KInBr4 (Pnna): theory against experiment

Volume
- experiment: 35.49 Å³/atom (diffraction)
- calculated, r²SCAN+rVV10: 34.51 Å³/atom
- calculated, HSE06: 38.68 Å³/atom
- calculated, HSE06+D3: 33.98 Å³/atom
- calculated, r²SCANh: 36.4 Å³/atom